Computed values

Within PBE, CsPbBrCl2 (space group P4/mmm) is found to have an average electron effective mass of 0.24 mₑ. A (11-20)-oriented surface of rhombohedral HfTaCN (space group R3m) (4.7 Å thick film) was studied in PBEsol, where its work function φ equals 3.93 eV. Within PBE, orthorhombic K4MnZnTe4 (space group I222) is found to have a hole effective mass m_h* harmonically averaged over directions of 0.730 mₑ, a highest spin moment of any atom of 4.160 μ_B, an alloy formation enthalpy from the C2/c parent compounds K2MnTe2 and K2ZnTe2 of -6.615 meV atom⁻¹, a Hill shear modulus of 7.71 GPa, a VRH-averaged elastic modulus E of 20.28 GPa and a highest phonon frequency at q = 0 for the cell used in the calculation of 193.8 cm⁻¹. Titanium incorporated on the niobium sublattice (TiNb) in tetragonal NbN (space group I41md) (1/18 substitution) was studied in r2SCAN, where its computed largest E_g near the Fermi energy equals 0.513 eV and its computed E_gap (HOMO-LUMO) equals 0.000 eV. Experiment gives undoped NbN (Fm-3m) a band gap of 0 eV (a metal, no gap). A (110)-oriented surface of tetragonal RuRhAl2 (space group P4/mmm) (8.4 Å thick film) was studied in PBEsol, where its DOS near E_F (about ±0.2 eV) equals 0.638 states/eV per atom. Within PBE+D3, silicon incorporated on the aluminum sublattice (SiAl) in trigonal InAlP2 (space group P3m1) (1/9 substitution) is found to have a computed largest E_g near the Fermi energy of 1.063 eV and a computed E_gap (HOMO-LUMO) of 0.000 eV. Experiment gives Al0.5In0.5P (alloy, F-43m) a smallest direct gap of 2.69 eV (film, 5 K). awaruite (FeNi3) was studied in SevenNet-0 (machine-learned potential) (remark: doubtful: the cell and its end members may not have kept one structure), where its enthalpy of mixing ΔH_mix with respect to pure Fm-3m nickel and Fm-3m iron equals -40.48 meV atom⁻¹. A (100)-oriented surface of tetragonal CaCo2P2 (space group I4/mmm) (3.9 Å thick film) was studied in PBE, where its net magnetization equals 0.00 μB per atom. Within r2SCAN, indium incorporated on the germanium sublattice (InGe) (next to 2 Ge and 2 Si) in triclinic Ge2Si3 (space group P-1) (1/16 substitution) is found to have a length of lattice vector a of 3.914 Å, a lattice constant b of 5.556 Å, a c-axis lattice parameter of 10.38 Å, an average of the 4 shortest interatomic distances from the doping site of 2.554 Å and a volume change per atom of 1.113 %. Within PBEsol, Nb substituting for Hf in HfZr3C4 (space group Pm-3m) (1 in 4) is found to have a substitution energy of 0.63 eV. Within r2SCAN, Sb2Te3 (space group Immm) is found to have a DOS near E_F (about ±0.2 eV) of 0.624 states/eV per atom. Iron incorporated on the silicon sublattice (FeSi) (site 2 of 2) in tetragonal HfZrSi2O8 (space group I-4m2) (25% Fe doping) was studied in PBE0, where its computed E_gap (HOMO-LUMO) equals 0.000 eV, its total spin moment per cell equals 4 μ_B and its highest spin moment of any atom equals 3.525 μ_B. The (110) surface of zinc-blende AlP (space group F-43m) (7.7 Å film) was studied in PBE+D3, where its VBM depth below vacuum equals 5.56 eV. The (10-10) surface of alpha-quartz SiO2 (space group P3221) (11.4 Å film) was studied in HSE06@PBE, where its VBM depth below vacuum equals 8.72 eV. As measured, SiO2 (amorphous) has an ionisation energy of 9.4 eV. Within r2SCAN+D3(BJ), SnSSe (space group P63mc) is found to have a length of lattice vector a of 3.743 Å, a c-axis lattice parameter of 12.13 Å, a D_calc of 5.181 g/cm3, a mean NN distance of 2.628 Å and a mean spacing of neighbouring layers of 6.067 Å. rhombohedral Sc4InN5 (space group R-3m) was studied in PET-MAD-S 1.6 (machine-learned potential), where its compression modulus equals 197 GPa.